DFT results

Fe2Ni in I4/mmm, (116) surface
functional: DFT-r2SCAN
surface energy: 2.36 J/m²

monoclinic scandium oxide
functional: DFT-r2SCAN
static dielectric constant: 23.2
measured: Sc2O3 (Ia-3): static permittivity = 14

Mg<sub>6</sub>GeAsN<sub>2</sub> in Fm-3m
functional: DFT-r2SCAN
formation energy: -0.67 eV per atom

LiMg<sub>6</sub>Ga<sub>2</sub>AlTe<sub>9</sub> in Cm
functional: DFT-HSE06
calculated band gap: 0.93 eV

BiMgSeI3 in P3m1
functional: r2SCAN+rVV10
bulk modulus: 20 GPa

Cd<sub>2</sub>Ni<sub>3</sub>O<sub>8</sub> in C2/m
functional: r2SCAN+rVV10
net magnetic moment: 0.00 μB per atom

In<sub>2</sub>SiTe in I-42d, temperature: 300
functional: derived from AMSET without the carriers' screening of phonons (r2SCAN's bands fitted to HSE06's, with spin-orbit coupling), and from the phonons' Boltzmann equation (r2SCAN)
peak figure of merit with holes at 600 K for the lattice scaled from 300 K: 0.39

Sr<sub>3</sub>Ca<sub>2</sub>Ge in P4<sub>1</sub>32, wavelength: 633, thickness: 10
functional: r2SCAN, for the best-conducting or the mean polarisation
remark: above a zero of ε1 at 4.11 eV that is too damped to count
energy of the lowest plasmon for the best-conducting or the mean polarisation: 9.06 eV

SnGe<sub>2</sub>Si<sub>5</sub> in R-3m
functional: DFT-r2SCAN
net magnetic moment: 0.00 μB per atom

Bi<sub>2</sub>NiO<sub>4</sub> in P4/ncc
functional: r2SCAN+U
calculated least direct gap: 1.53 eV

Rb<sub>3</sub>LiBr<sub>4</sub> in C2/m
functional: r2SCAN+rVV10
density: 3.43 g/cm³
energy above competing phases: 15 meV/atom
cohesive energy: 3.17 eV/atom

Rb<sub>5</sub>Cu<sub>5</sub>O<sub>8</sub>(O<sub>2</sub>)<sub>2</sub> in C2/m
functional: r2SCAN+U
formation energy: -0.97 eV per atom

CoNi<sub>3</sub> in P6<sub>3</sub>/mmc, (0001) slab
functional: DFT-r2SCAN
work function: 4.96 eV

LaY<sub>2</sub>Sc<sub>3</sub>O<sub>9</sub> in P6<sub>3</sub>cm, temperature: 300
functional: Boltzmann equation in PET-MAD, on a structure that the potential relaxed and DFT didn't
mean lattice thermal conductivity at 300 K by the Boltzmann equation in a learned potential: 7.65 W/(m K)
lattice thermal conductivity in its best direction at 300 K by the Boltzmann equation in a learned potential: 8.28 W/(m K)
lattice thermal conductivity in its worst direction at 300 K by the Boltzmann equation in a learned potential: 7.34 W/(m K)
ratio of the best direction's lattice thermal conductivity to the worst's at 300 K by the Boltzmann equation in a learned potential: 1.13
mean lattice thermal conductivity with one isotope of each element at 300 K by the Boltzmann equation in a learned potential: 7.69 W/(m K)
mean width of the phonons, as a share of their frequency, at 300 K by the Boltzmann equation in a learned potential: 2.23 %

Y<sub>3</sub>AlGeSi<sub>4</sub> in I4<sub>1</sub>md
functional: DFT-r2SCAN
formation energy: -0.57 eV per atom

LiSrAlSb<sub>2</sub> in P2/m, (11-1) slab
functional: DFT-r2SCAN
surface energy: 0.37 J/m²